Simulation summary

HSE06 hybrid DFT gives Cs2AgYBr6 [I4/m, #87] a mean atomic volume of 36 Å³/atom. r2SCAN meta-GGA gives beta-Ag2MoO4 a mean atomic volume of 14 Å³/atom. Experimentally, Ag2MoO4 (Fd-3m) has a volume of 14.45 Å³/atom (298 K, diffraction).